First-principles data

When a (0001)-oriented dhcp cobalt metal surface (P6_3/mmc, No. 194) (6.0 Å thick film) is calculated with GGA-PBEsol, the density of electronic states g(E) within roughly 0.2 eV on either side of the Fermi level is 1.176 states/eV per atom, the spin polarization around the Fermi energy is -73.76 % and the largest local spin magnetic moment μ_spin is 1.651 μB.
When platinum dibismuthide (P31m, No. 157) is calculated with r2SCAN meta-GGA, the density of electronic states g(E) within roughly 0.4 eV on either side of the Fermi level is 0.389 states/eV per atom.
We ran SevenNet-l3i5 (machine-learned potential) on Co6Cu (R-3m, No. 166) and found that its G_Hill is 72.30 GPa, its modulus of elasticity (Hill average) is 187.9 GPa, its C11 is 290.9 GPa, its C12 is 112.0 GPa, its C13 is 67.16 GPa and its C33 is 330.1 GPa.
When chlorine at the selenium position (next to 3 Nb) in NbS2Se2W (P3m1, No. 156) (12.5% Cl substitution) is calculated with PBE+D3(BJ), the cell parameter a is 3.273 Å, the unit cell dimension c is 12.39 Å, the average distance from the dopant site to its 3 nearest neighbors is 2.539 Å and the relative change in volume per atom is -0.461 %.
We ran GGA-PBE on titanium at the scandium position (site 1 of 3) in In2N7Sc5 (R-3m, No. 166) (20% Ti substitution) and found that its cell parameter a is 3.205 Å, its unit cell dimension c is 54.82 Å, its average distance from the dopant site to its 6 nearest neighbors is 2.193 Å and its relative change in volume per atom is -2.479 %.
We ran HSE03 on an isolated sheet of I6PbSn (R3, No. 146) (1-layer slab) and found that its electron affinity (EA) is 5.34 eV.
When a (11-20)-oriented Al2CNTi4 surface (P-3m1, No. 164) (7.6 Å thick film) is calculated with PET-OMAD-S (machine-learned potential), the surface energy is 2.48 J m⁻².
We ran r²SCAN+D4 on the (11-20) surface of InGaAsP (P3m1) (8.3 Å film) and found that its ionisation energy is 5.51 eV.
We ran GGA-PBE on tellurium at the selenium position (site 3 of 3) in a sheet of Hf2S3Se3Sn (1 of 9 replaced) and found that its electron affinity (EA) is 5.51 eV.
When CrGeTe2 (Pnnm, No. 58) is calculated with PET-OMat-S (machine-learned potential), the G_Hill is 19.90 GPa, the modulus of elasticity (Hill average) is 52.30 GPa, the Poisson's ratio (Hill) is 0.314, the polycrystalline longitudinal sound velocity is 3.469 km s⁻¹, the transverse sound velocity v_t of the polycrystalline aggregate is 1.807 km s⁻¹ and the Debye temperature from elastic constants is 203.5 K.
We ran GGA-PBE on a (0001)-oriented AuMg3 surface (P6_3/mmc, No. 194) (4.3 Å thick film) and found that its density of electronic states g(E) within roughly 0.2 eV on either side of the Fermi level is 0.374 states/eV per atom.
We ran HSE06 hybrid DFT on a (110)-oriented half-Heusler AuScSn surface (9.2 Å thick film) and found that its ionisation energy is 4.04 eV.
We ran r²SCAN+rVV10 on an isolated sheet of BiSb3SeTe5 (Cm, No. 8) (number of layers: 2) and found that its electron affinity (EA) is 4.37 eV.
We ran GGA-PBEsol on selenium at the tellurium position in maslovite (BiPtTe) (1 of 8 replaced) and found that its substitution energy E_sub is 0.07 eV.
When ordered W0.5Mo0.5N (P3m1, No. 156) is calculated with GGA-PBEsol, the cell parameter a is 5.676 Å and the unit cell dimension c is 5.676 Å.
We ran GGA-PBEsol on Al4AuCu (Cmme, No. 67) and found that its cell parameter a is 5.156 Å, its lattice parameter b is 8.558 Å and its unit cell dimension c is 8.673 Å.
When a neutral vacancy on the lithium sublattice in a sheet of anhydrous lithium hydroxide (24-atom supercell) is calculated with PBE+D3(BJ), the total magnetic moment per cell is 1 μB and the largest local spin magnetic moment μ_spin is 0.510 μB.
We ran PET-OMat-S (machine-learned potential) on zinc-blende cadmium(II) sulfide and found that its ΔH_f is -0.65 eV atom⁻¹. As measured, CdS (F-43m) has a formation enthalpy of -147.6 kJ/mol (powder, 298 K, oxide melt drop solution calorimetry).
We ran DFT-LDA on a (100)-oriented ordered Hf0.75Zr0.25N surface (Imm2, No. 44) (4.7 Å thick film) and found that its surface energy is 3.07 J m⁻².
When AsHg2I (R3m, No. 160) is calculated with PET-MAD-S 1.6 (machine-learned potential) (remark: without LO-TO splitting), the top zone-centre optical mode is 198 cm^-1.
We ran GGA-PBEsol on ordered NiSi0.25Ge0.75 (Pm, No. 6) and found that its cell parameter a is 5.283 Å, its lattice parameter b is 3.394 Å and its unit cell dimension c is 5.705 Å.
When Mn2O6SnZr (R3, No. 146) is calculated with MS2 (remark: not the ground state), the total magnetic moment per atom is 1.00 μB/atom.
We ran GGA-PBE on Ag2FeNi3O8 (R-3m) (remark: doubtful) and found that its density of electronic states g(E) within roughly 0.4 eV on either side of the Fermi level is 0.522 states/eV per atom and its largest local spin magnetic moment μ_spin is 1.703 μB.
We ran GGA-PBEsol on palladium at the iridium position (next to 8 Ir and 4 Li) in Ir3Li (Imm2, No. 44) (3.7% Pd substitution) and found that its cell parameter a is 2.668 Å, its lattice parameter b is 8.679 Å, its unit cell dimension c is 4.655 Å, its average distance from the dopant site to its 12 nearest neighbors is 2.675 Å and its relative change in volume per atom is 0.025 %.
We ran GGA-PBE on a (11-20)-oriented As2BeGe surface (R3m, No. 160) (5.8 Å thick film) and found that its surface energy is 0.73 J m⁻².
When Bi4O4SeTe (Cmmm, No. 65) is calculated with SCAN (remark: doubtful: the gap is so narrow that the bands may be inverted), the harmonic mean of the directional hole effective masses is 0.415 mₑ.
When an isolated sheet of germanium(II) selenide is calculated with SCAN, the computed band gap is 1.32 eV.
We ran HSE06 hybrid DFT on ScIn2N3 (Cmc21) and found that its computed direct gap E_g,dir is 2.692 eV.
When neutral antisite titanium on the tin sublattice in CSnTi2 MAX phase (32-atom simulation cell, with respect to the elemental phases) is calculated with MACE-MPA-0 (machine-learned potential), the energy of formation is 0.81 eV.
When GeN8Si2Sn3 (Pm, No. 6) is calculated with GGA-PBEsol, the m_e* is 0.24 mₑ.
When antimony at the selenium position in MoSSe (P-6m2, No. 187) (1 of 8 replaced) is calculated with HSE06 hybrid DFT (remark: doubtful), the total magnetic moment per cell is 0.000 μB and the largest local spin magnetic moment μ_spin is 0.000 μB.
When a (110)-oriented C5Ta2TiW2 surface (I4/mmm, No. 139) (4.4 Å thick film) is calculated with r2SCAN meta-GGA, the work function Φ is 3.54 eV.